Measurements on unstrained Au (P63/mmc) find a volume of 17.77 Å³/atom (diffraction). SevenNet-l3i5 (machine-learned potential) gives hcp Au (P63/mmc) (+1% biaxial strain in the (11-20) plane) a volume of 18 Å³/atom.
As measured, AuAgTe4 (P2/c) has a volume of 27.81 Å³/atom (diffraction). MACE-MPA-0 (machine-learned potential) gives sylvanite AuAgTe₄ a volume of 30 Å³/atom.
As measured, VP (P63/mmc) has a volume of 13.62 Å³/atom (diffraction). DFT-PBEsol predicts that NiAs-type vanadium monophosphide (P6₃/mmc) has a volume of 13 Å³/atom.
PBE+U gives Cu2ZnV3O8 (C2/m) a volume of 11 Å³/atom.